DFT results

Crystal & Symmetry & Case & expt. & Theory & Formation energy [eV per atom] \\
\hline
AgZn2BO4 & Pmn2_1, orthorhombic & no spin & - & r2SCANh & -1.7 \\
beta-NaGaO2 & - & - & - & r2SCAN+rVV10 & -2.1 \\
CuSn2Sb3 & Cc, monoclinic & - & - & r2SCAN & 0.0 \\
HoVO4 & I41/a & - & - & r2SCAN & -3.3 \\
CrVO4-type InPO4 & Cmcm & - & - & B3LYP & -2.2 \\
SrTa2N4 & Cmcm, orthorhombic & - & - & r2SCAN & -1.3 \\
CaPbGeO5 & C2/c, monoclinic & - & - & r2SCAN & -1.9 \\
hexagonal Bi2Ge2Te5 & P-3m1 & - & formation enthalpy = -210 kJ/mol, or -0.2418 eV/atom (powder, 298 K, EMF of concentration cells) & r2SCAN+D4 & -0.1 \\
NaSn2As2 & R-3m, rhombohedral & - & - & optB86b-vdW & -0.3 \\
BiRuTe & P2_1/c, monoclinic & - & - & r2SCAN+rVV10 & -0.2 \\
Ce6MgS12 & R-3, rhombohedral & - & - & r2SCAN+rVV10 & -2.1 \\
Sc3ZrB8 & P6/mmm, hexagonal & - & - & r2SCAN & -0.9 \\